## orthorhombic InAl3P2As2 [No. 35]
PBE0 results
mean atomic volume: 22.8 A^3/atom

## tetragonal Zr2TiAu [No. 123], (100) in-plane biaxial strain of +0.8%
r2SCAN-L results
mean atomic volume: 20.3 A^3/atom

## TaNb2Cr2Mo [Cmmm], +2.4% biaxial strain in the (010) plane
DFT (r2SCAN) results
mean atomic volume: 15.8 A^3/atom

## MgS2 [R-3m]
MS0 results
mean atomic volume: 20.4 A^3/atom

## Pb3SnTe4 [R-3m]
DFT (r2SCAN) results
mean atomic volume: 34.2 A^3/atom

## GeAs2Te4 [R-3m], +2.4% biaxial strain in the (0001) plane
rVV10 results
mean atomic volume: 29.8 A^3/atom

## tetragonal ZrAg2In [No. 99]
hybrid DFT (HSE06) results
mean atomic volume: 19.9 A^3/atom

## Rb2CdF4 [I4/mmm]
MACE-MPA-0 (machine-learned potential) results
mean atomic volume: 20.7 A^3/atom

## trigonal MgZn2S3 [No. 156], (0001) in-plane biaxial strain of +1%
DFT (PBEsol) results
mean atomic volume: 20.5 A^3/atom

## Cr8N [Fm-3m]
DFT (r2SCAN) results
mean atomic volume: 11.0 A^3/atom

## cubic NiZnAs [No. 216]
HSEsol results
mean atomic volume: 14.3 A^3/atom

## CN [Pnnm], -1.5% biaxial strain in the (010) plane
PET-OMat-S (machine-learned potential) results
mean atomic volume: 6.1 A^3/atom

## trigonal Mg2LaS3 [No. 164]
hybrid DFT (HSE06) results
mean atomic volume: 20.1 A^3/atom

## YHSe2 [P21/m]
HSE06+D3 results
mean atomic volume: 24.8 A^3/atom

## monoclinic ordered Zn0.5Hg0.5O [No. 15], (001) in-plane biaxial strain of -3%
DFT (PBEsol) results
mean atomic volume: 12.8 A^3/atom

## wurtzite MgO [P63mc]
mBEEF results
mean atomic volume: 11.7 A^3/atom
lab value: MgO (Fm-3m): volume = 9.35 Å³/atom (300 K, diffraction)